Computed values

half-Heusler NiMnAs; DFT-r2SCAN; volume: 14.7 Å³/atom
SrGaAs (space group Pnma); DFT-HSE06; calculated band gap: 0.00 eV
Zn2RaAs2 (space group No. 139); DFT-r2SCAN; volume: 24.0 Å³/atom
Pt6Mg8Sc (space group No. 148); DFT-r2SCAN; formation energy: -0.81 eV/atom
AuRh6Ti5 (space group No. 71); DFT-r2SCAN; resistivity times mean free path along worst axis: 26.5 ×10⁻¹⁶ Ω m²
LiNbF6 (space group R-3); DFT-r2SCAN; mean Bader basin volume (Li): 2.9 Å³; mean Bader basin volume (Nb): 8.5 Å³; mean Bader basin volume (F): 15.5 Å³
SrPdPt3B (space group P6/mmm); DFT-r2SCAN; absorption of a small sphere in water (400 to 700 nm): 17 μm²/μm³; absorption of a small sphere in water (700 to 1350 nm): 5.0 μm²/μm³
Cm2(CN2)NCl (space group Cmmm); DFT-r2SCAN; formation energy: -1.45 eV/atom
MoWTa14 (space group No. 123); DFT-r2SCAN; wavelength (dip in reflectance): 570 nm; reflectance (dip in reflectance): 42 %
GaIn3Pt2Sc2 (space group No. 8); DFT-r2SCAN; interband ε2 (0.5 eV): 37; interband ε2 (0.75 eV): 28; interband ε2 (1 eV): 30; interband ε2 (1.25 eV): 30; interband ε2 (1.5 eV): 26; interband ε2 (2 eV): 19
MnIrZn4 (space group Cmcm), 193Ir Mössbauer spectrum; DFT-r2SCAN; isomer shift against Ir metal (Ir): -0.69 mm/s
Nb2V3P2 (space group C2/m); DFT-r2SCAN; elastic constant (C11): 309 GPa; elastic constant (C12): 156 GPa; elastic constant (C13): 175 GPa; elastic constant (C22): 315 GPa; elastic constant (C23): 181 GPa; elastic constant (C33): 285 GPa
Al2O3 (space group No. 15); DFT-r2SCAN; calculated least direct gap: 5.76 eV [experiment: Al2O3 (R-3c): band gap 8.8 eV]
Pd2Mg2Y3 (space group No. 65); DFT-r2SCAN; elastic constant (C44): 23.6 GPa; elastic constant (C55): 47.8 GPa; elastic constant (C66): 44.0 GPa
AgYBaSe3 (space group No. 63); r2SCAN+rVV10; electrons per atom (filled shells, Ag 4d): 9.8; band centre from the valence band top (filled shells, Ag 4d): -4.00 eV; electrons per atom (filled shells, Ba 5p): 6.0; band centre from the valence band top (filled shells, Ba 5p): -12.89 eV; electrons per atom (filled shells, Y 4d): 1.8; electrons per atom (filled shells, Se 4p): 5.0
Zn2NaRb2F7 (space group No. 139); DFT-r2SCAN; electron mass (in the ab plane): 0.49 m_e; electron mass (along c): 0.51 m_e
Hf3InN2 (space group No. 194); DFT-r2SCAN (remark: metallic, and in good metals electrons carry most of the heat); bulk over shear modulus: 1.57; longitudinal sound speed: 5.21 km/s; transverse sound speed: 3.06 km/s; mean sound speed: 3.39 km/s; Debye temperature: 409 K; minimum lattice thermal conductivity: 1.0 W/(m K)
Bi5AgBa8 (space group No. 82); r2SCAN+rVV10; gap slope with pressure: -35.6 meV/GPa; calculated gap slope with log volume: 0.92 eV; calculated least direct gap slope with log volume: 1.20 eV; hydrostatic bulk modulus: 26.0 GPa
Al4AgLa5 (space group No. 123); DFT-r2SCAN; interband ε2 (3 eV): 10; interband ε2 (5 eV): 4.2
La3CaC (space group No. 14); DFT-r2SCAN; magnetic moment: 0.19 μB/atom
C6H3FeN2O5 (space group No. 15); r2SCAN+rVV10; electrons per atom (filled shells, Fe 3d): 5.7; band centre from the valence band top (filled shells, Fe 3d): -4.91 eV; electrons per atom (filled shells, C 2p): 2.1; band centre from the valence band top (filled shells, C 2p): -6.51 eV; electrons per atom (filled shells, O 2p): 4.7; band centre from the valence band top (filled shells, O 2p): -4.55 eV
Rh6YSi4 (space group No. 187); DFT-r2SCAN; reflectance (450 nm): 49 %; reflectance (550 nm): 52 %; reflectance (633 nm): 54 %; reflectance (650 nm): 54 %
D022-Ga3Ti; DFT-r2SCAN; reflectance (450 nm): 59 %; reflectance (550 nm): 54 %; reflectance (633 nm): 51 %; reflectance (650 nm): 50 %
Pd3CaSi2 (space group No. 12); DFT-r2SCAN; states at the Fermi level: 0.40 per eV per atom
Ni2Ru2Ir (space group P21/m); DFT-r2SCAN; interband ε2 (3 eV): 26; interband ε2 (5 eV): 6.9
NpScLi2F8 (space group No. 5); DFT-r2SCAN; formation energy: -3.85 eV/atom
HfZrTiNi3PdAs4 (space group Pm); DFT-r2SCAN; electrons per atom (filled shells, Hf 5d): 3.2; band centre from the Fermi level (filled shells, Hf 5d): -3.30 eV; electrons per atom (filled shells, Zr 4d): 3.1; band centre from the Fermi level (filled shells, Zr 4d): -3.09 eV; electrons per atom (filled shells, Ti 3d): 3.0; band centre from the Fermi level (filled shells, Ti 3d): -2.28 eV
Ti4CaTe8 (space group No. 166); DFT-HSE06; calculated band gap: 0.00 eV
In2Zn5S8 (space group No. 119); DFT-r2SCAN; formation energy: -0.88 eV/atom
Ga5OsU (space group No. 123); DFT-r2SCAN; sizes of spin moments (with spin-orbit coupling, U): 1.99 μB
InZnKCl4 (space group No. 11); r2SCAN+rVV10; mean Bader basin volume (K): 21.1 Å³; mean Bader basin volume (Zn): 12.0 Å³; mean Bader basin volume (In): 30.5 Å³; mean Bader basin volume (Cl): 32.1 Å³
Ba2Si (space group No. 225); DFT-r2SCAN; electron density of states mass: 2.2 m_e; effective density of conduction states at 300 K: 8.4e+19 per cm³; distance to the next conduction band: 1.08 eV; hole mass: 0.83 m_e; hole density of states mass: 2.5 m_e; effective density of valence states at 300 K: 9.9e+19 per cm³